Computed values

According to DD-r2SCANH, 2H-stannic sulfide (P-3m1) (biaxially strained by -3% in the (0001) plane) has a calculated band gap of 2.51 eV. Experiment gives unstrained SnS2 (2H polytype, hexagonal layered, P-3m1) a band gap of 2.25 eV (single crystal, 300 K, FTIR optical absorption).
At the evGW0@r2SCAN level, triclinic Mg2ZnIn2Se6 (P1) shows a calculated band gap of 2.42 eV.